In6Ir4Ba, thin (001)-oriented layer, ~10 Å thick, indexed on the ordered crystal's axes, outermost In replaced by Mg
functional: optB88-vdW
E_vac − E_F: 3.39 eV

tetragonal CoRh4V4(001) slab (I4/mmm, #139), film thickness 3.6 Å
functional: PBEsol
theoretical electronic band gap: 0.00 eV

orthorhombic Pt2Mg5Ba(010) slab (Immm, #71), film thickness 4.1 Å
functional: vdW-DF-C09
remark: doubtful: it includes the strain energy of another functional's geometry
γ_surf: 1.03 J/m²

tetragonal Ag5Au4(110) slab (I4/mmm, #139), film thickness 12.2 Å
functional: PBEsol
γ_surf: 1.11 J/m²

trigonal TiHf4S10 (P-3m1, #164), Sb_Ti, 1-in-4 replacement
functional: DD-RSH-CAM
theoretical widest gap in the density of states around E_F: 0.364 eV
theoretical energy of the lowest unoccupied state relative to the highest occupied state: 0.000 eV

orthorhombic RuIn7Sb8 (Fmm2, #42), near configuration
functional: r2SCAN+D3(BJ)
remark: doubtful
energy of the pair relative to the two isolated defects: -0.426 eV

IrPd7 (Fm-3m), neutral Ir vacancy, 32-atom cell, Ir-rich
functional: PBEsol
defect formation energy: 1.26 eV

tetragonal Al2CaTe4 (P4/nbm, #125)
functional: PBEsol
remark: without LO-TO splitting
ω_max(Γ): 364 cm⁻¹

Cs2ReFBr5 (I4mm), (100) surface, 7.5 Å film
functional: r2SCAN+D3(BJ)
remark: not the ground state
net magnetic moment μ: 0.33 μ_B/atom

ScAg2Sb (P4/mmm), Hf substituting for Sc, 1 in 8
functional: HSE06
DOS near E_F (about ±0.4 eV): 0.233 states/eV per atom

cubic AlFeMnTi (F-43m, #216)
functional: LDA
net magnetic moment μ: 0.50 μ_B/atom

HfSnPtSe6 (Cm)
functional: MACE-MPA-0+D3(BJ) (machine-learned potential)
atomic volume: 23.6 A^3/atom

orthorhombic Pt4YGe(001) slab (Pmma, #51), film thickness 20.5 Å
functional: PBEsol
E_vac − E_F: 3.88 eV

JBW zeolite silicon dioxide, F_O (site 2 of 4), 1-in-24 replacement
functional: BLYP
remark: doubtful: the cell's symmetry or starting geometry may have kept it from a lower structure
theoretical widest gap in the density of states around E_F: 3.015 eV
theoretical energy of the lowest unoccupied state relative to the highest occupied state: 1.116 eV
experiment: undoped SiO2 (phase not stated): band gap = 9.0 eV (300 K)

LiBaOH (P4/nmm), neutral H vacancy, 32-atom cell
functional: LDA
total magnetic moment per cell: 1 μB
largest local spin magnetic moment μ_spin: 0.019 μB

perovskite URbO3
functional: HSE06
remark: doubtful
theoretical widest gap in the density of states around E_F: 3.401 eV

MgSe (R3m), I substituting for Se (site 3 of 3), 1 in 12
functional: PBEsol
remark: doubtful: the moment doesn't fit the electron count, so bands are partly filled on this k-mesh
total magnetic moment per cell: 0.778 μB
largest local spin magnetic moment μ_spin: 0.037 μB

tetragonal Ni5Fe4Mn (P4/m, #83)
functional: r²SCAN
DOS near E_F (about ±0.2 eV): 0.601 states/eV per atom
spin polarization near E_F: -47.01 %
largest local spin magnetic moment μ_spin: 3.631 μB

hexagonal AlTaMg2B8 (P6/mmm, #191), Mg_Al[0], 48-atom supercell
functional: SCAN
DOS near E_F (about ±0.4 eV): 0.157 states/eV per atom

orthorhombic SnNi3(001) slab (Pmmn, #59), film thickness 13.5 Å
functional: r2SCAN-L
DOS near E_F (about ±0.2 eV): 0.907 states/eV per atom

Ta2Mn (I4/mmm), (001) surface, 19.3 Å film
functional: MS-B86bl
remark: doubtful: it includes the strain energy of another functional's geometry
γ_surf: 3.20 J/m²

monoclinic Pt2La3Si4 (C2/m, #12)
functional: rSCAN
DOS near E_F (about ±0.4 eV): 0.543 states/eV per atom

orthorhombic FeNa2Se2 (Ibam, #72), Al_Fe, 1-in-6 replacement
functional: HSE06
remark: not the ground state
theoretical widest gap in the density of states around E_F: 1.579 eV
theoretical energy of the lowest unoccupied state relative to the highest occupied state: 1.579 eV
total magnetic moment per cell: 19 μB
largest local spin magnetic moment μ_spin: 3.447 μB

orthorhombic AgAuK2O4(010) slab (Amm2, #38), film thickness 4.3 Å
functional: HSE06
theoretical smallest direct gap: 3.092 eV

monoclinic Al4ScN5 (Cm, #8)
functional: HSE06
theoretical widest gap in the density of states around E_F: 4.121 eV
theoretical energy of the lowest unoccupied state relative to the highest occupied state: 4.121 eV
experiment: Sc0.20Al0.80N (wurtzite, P63mc): band gap = 5.4 eV (film, optical absorption)

tetragonal Al4PAs3 (I-42m, #121), Sb_P, 1-in-5 replacement
functional: PBEsol
ΔE_sub: 1.14 eV

tetragonal Sn2GaCr12 (I4/m, #87)
functional: OFR2
remark: doubtful: it includes the strain energy of another functional's geometry
ΔH_f: 0.17 eV/atom

In2Zr, thin (001)-oriented layer, roughly 14 Å in thickness, outermost In sites occupied by Zn
functional: r²SCAN
E_vac − E_F: 3.80 eV

ZrGe2O6, thin (10-11)-oriented layer, ~12 Å thick, indexed on the ordered crystal's axes, outermost O replaced by S
functional: HSEsol+SOC
theoretical electronic band gap: 3.77 eV

Zr2Ru3PdSi3 (Amm2), (010) surface, 5.4 Å film
functional: PBEsol
E_vac − E_F: 3.94 eV

tetragonal Pd3Pt4Ir(100) slab (I4/mmm, #139), film thickness 9.7 Å
functional: r²SCAN
remark: doubtful
DOS near E_F (about ±0.2 eV): 1.601 states/eV per atom

orthorhombic ZnCaMg2O4 (Pmm2, #25)
functional: LDA
remark: doubtful: it includes the strain energy of another functional's geometry
mixing energy relative to MgZnO2 and MgCaO2 in the Pmmn structure: 31.69 meV per atom